With rev-vdW-DF2, we obtain for orthorhombic GeCl2 (Pnma) a mean atomic volume of 29.6 Å^3/atom.
With PET-OMat-S (machine-learned potential), we obtain for YGaH6 (R-3m) a mean atomic volume of 8.4 Å^3/atom.
With r²SCAN+D3(BJ), we obtain for orthorhombic V2HfWS8 (Pmm2) a mean atomic volume of 18.6 Å^3/atom.
Calculations on orthorhombic Ag4Zn2Ge (Cmmm) with GGA-PBEsol yield a mean atomic volume of 16.8 Å^3/atom.
With GGA-PBEsol, we obtain for Ca2Rh3Ni (R-3m) (+2% uniaxial strain along [1-100]) a mean atomic volume of 16.7 Å^3/atom.
With PET-OMat-S (machine-learned potential), we obtain for orthorhombic BeZn2O3 (Cmc2_1) a mean atomic volume of 10.3 Å^3/atom.
With mBEEF, we obtain for tetragonal TiPt5P (P4/mmm) a mean atomic volume of 14.7 Å^3/atom.
Calculations on tetragonal Nb4CoIr3 (I4/mmm) with GGA-PBEsol yield a mean atomic volume of 15.2 Å^3/atom.
Calculations on Sn4AsI3Br2 (C2/m) with GGA-PBEsol yield a mean atomic volume of 34.8 Å^3/atom.
Calculations on monoclinic YSi (P2_1/m) with HSE yield a mean atomic volume of 21.5 Å^3/atom.
With r²SCAN+D3(BJ), we obtain for rhombohedral CS14 (R-3m) (3 GPa) a mean atomic volume of 21.8 Å^3/atom. Experimentally, CS14 (R-3m) at ambient pressure has a volume of 25.30 Å³/atom (diffraction).
Calculations on orthorhombic YCoAl2 (Cmcm) with MS-PBEl yield a mean atomic volume of 17.8 Å^3/atom.
Calculations on Ba4MgZn (P4/mmm) with r²SCAN yield a mean atomic volume of 47.0 Å^3/atom.
With DFT-LDA, we obtain for MoP (Cmcm) a mean atomic volume of 13.5 Å^3/atom. Measurements on MoP (P-6m2) find a volume of 14.35 Å³/atom (diffraction).
Calculations on Na2CdZn3AlGaS8 (P1) with GGA-PBEsol yield a mean atomic volume of 21.7 Å^3/atom.
With r²SCAN+D3(BJ), we obtain for HfZrCN (Pmn21) a mean atomic volume of 12.8 Å^3/atom.
With MACE-MPA-0 (machine-learned potential), we obtain for triclinic Cd2SnPbGe2P2As2 (P1) ((100) plane strained biaxially by +0.8%) a mean atomic volume of 25.1 Å^3/atom.
Calculations on rhombohedral CaIn2P2 (R-3m) with r²SCAN yield a mean atomic volume of 24.9 Å^3/atom. In experiments on CaIn2P2 (P63/mmc), the volume is 24.39 Å³/atom (90 K, diffraction).
With GGA-PBEsol, we obtain for tetragonal CaB2C2 (I4/mcm) a mean atomic volume of 10.3 Å^3/atom.
Calculations on tetragonal MgAg3 (I4/mmm) with r²SCAN+D3(BJ) yield a mean atomic volume of 17.0 Å^3/atom. When MgAg3 (Pm-3m) is measured, the volume is 17.34 Å³/atom (diffraction).
Calculations on tetragonal HgF (I4/mmm) (2 GPa) with rVV10 yield a mean atomic volume of 18.1 Å^3/atom. Measurements on HgF (I4/mmm) at ambient pressure find a volume of 18.25 Å³/atom (diffraction).
With r²SCAN, we obtain for orthorhombic Ag2Au (Cmcm) a mean atomic volume of 17.4 Å^3/atom.
With GGA-PBEsol, we obtain for monoclinic Sc2Te3 (C2/c) a mean atomic volume of 28.7 Å^3/atom. Experimentally, Sc2Te3 (Fddd) has a volume of 29.41 Å³/atom (298 K, diffraction).
With r²SCAN, we obtain for rhombohedral ordered Cd0.5Zn0.5S (R3m) a mean atomic volume of 22.4 Å^3/atom.